Q: What does PBEsol give for neutral nitrogen in an interstitial position (N_i) in ordered Ba0.5Ca0.5AuSi in Pmm2, orthorhombic (24 atoms per supercell)?
A: The largest shift of a host atom is 0.541 Å.

Q: What does PBEsol give for the ordered W0.5Mo0.5Si2(010) surface in Cmmm, orthorhombic (15.8-Å-thick slab)?
A: The computed band gap is 0.00 eV.

Q: What does PET-OMat-S (machine-learned potential) give for the (010) surface of IrCu5Al4 in C2/m (4.0 Å film)?
A: The surface energy is 1.34 J/m².

Q: What does PBEsol give for a (110) film of TiFe (about 8 Å thick)?
A: The lattice constant a is 2.917 Å, the lattice constant b is 4.125 Å, the mean distance to the nearest neighbour is 2.456 Å and the height between the outermost atoms is 6.208 Å.

When Cu2MnGeS4 (Pmn21) is measured, the ordered moment is 4.3 μB (for Mn, neutron diffraction).
Task: estimate the RPBE result for wurtzite-stannite Cu2MnGeS4.
Answer: largest spin moment on one atom 4.023 μB

Q: What does r2SCAN+D3(BJ) give for the neutral sulfur vacancy (V_S) (site 2 of 3) in ordered AlSe0.25S0.75 in P3m1, trigonal (32-atom supercell, elemental reference states) (remark: doubtful: it includes the strain energy of another functional's geometry)?
A: The formation energy is 4.19 eV.

Measurements on SiC (phase not stated) find a mean surface energy of 2.8 J/m² (ceramic).
Task: estimate the non-SCC DFTB (tight binding) result for the silicon carbide(11-20) surface in R3m, rhombohedral (4.6-Å-thick slab).
Answer: surface energy 2.59 J/m²

Task: estimate the r2SCAN result for aluminum on the zinc site (Al_Zn) in ordered Mg0.5Zn0.5O in P3m1, trigonal (25% Al doping) (remark: doubtful).
Answer: change in volume per atom 0.143 %

Task: estimate the LDA result for AgCrSTe in Cm, monoclinic.
Answer: magnetic moment 0.75 μB per atom

Q: What does PBEsol give for lithium nickel oxide in C2/m, monoclinic?
A: The volume is 8.3 Å³ per atom.

Q: What does optB88-vdW give for a sheet of MoReS4 in Cm (2 layers)?
A: The density of states within about 0.2 eV of the Fermi level is 0.520 states/eV per atom.

Task: estimate the PET-OMat-S (machine-learned potential) result for the ZrCuSiAs(100) surface in P4/nmm, tetragonal (7.3-Å-thick slab).
Answer: surface energy 1.54 J/m²

Task: estimate the WC result for aluminum on the silicon site (Al_Si) (site 1 of 2) in TiSiC2 in P3m1, trigonal (1 of 8 replaced) (remark: doubtful: it includes the strain energy of another functional's geometry).
Answer: substitution energy 1.49 eV

Task: estimate the SevenNet-0+D3(BJ) (machine-learned potential) result for TiSn2S3Se3 in R3, rhombohedral.
Answer: shear modulus (Hill average) 12.79 GPa, Young's modulus (Hill average) 34.31 GPa, elastic constant C11 95.02 GPa, elastic constant C12 38.17 GPa, elastic constant C13 21.15 GPa and elastic constant C33 31.47 GPa

Q: What does PET-MAD-S 1.6 (machine-learned potential) give for Rb2CdICl3 in Immm, orthorhombic?
A: The highest zone-centre vibration of the computed cell is 213.4 cm⁻¹.

Task: estimate the PBE result for Ta2W in P4/mmm, tetragonal.
Answer: volume 17.5 Å³ per atom

Task: estimate the vdW-DF-cx result for ordered Sn0.5Si0.5O2 in Cmmm, orthorhombic.
Answer: computed widest gap near the Fermi level 1.914 eV and computed gap between filled and empty levels 1.914 eV

Task: estimate the HSE06@PBE result for ordered Ba0.5Ca0.5SnO3 in P4/mmm, tetragonal.
Answer: computed band gap 3.43 eV

Q: What does PBE give for the ordered W0.25Mo0.75(0001) surface in R-3m, rhombohedral (4.6-Å-thick slab)?
A: The surface energy is 3.10 J/m².

As measured, bulk YNbO4 (C2/c) has a band gap of 4.4 eV (transmittance).
Task: estimate the vdW-DF-cx result for the yttrium niobate(001) surface in P2/c, monoclinic (10.6-Å-thick slab).
Answer: computed smallest direct gap 3.497 eV

Task: estimate the MACE-MPA-0+D3(BJ) (machine-learned potential) result for the neutral nitrogen vacancy (V_N) (site 2 of 3) in ordered Sc0.75In0.25N in Pmmm, orthorhombic (32-atom supercell, elemental reference states).
Answer: formation energy 2.52 eV

Task: estimate the PBE+D3(BJ) result for the ordered Mg0.6Zn0.4O(010) surface in Immm, orthorhombic (4.3-Å-thick slab).
Answer: computed smallest direct gap 2.272 eV

Q: What does PBE give for ZnAlGaSe4 in I-4?
A: The volume is 25.0 Å³ per atom.

Task: estimate the r2SCAN result for copper on the ruthenium site (Cu_Ru) (next to 8 Ga) in Ru6Ga5Al in Pmmm, orthorhombic (16.7% Cu doping) (remark: doubtful).
Answer: density of states within about 0.4 eV of the Fermi level 0.453 states/eV per atom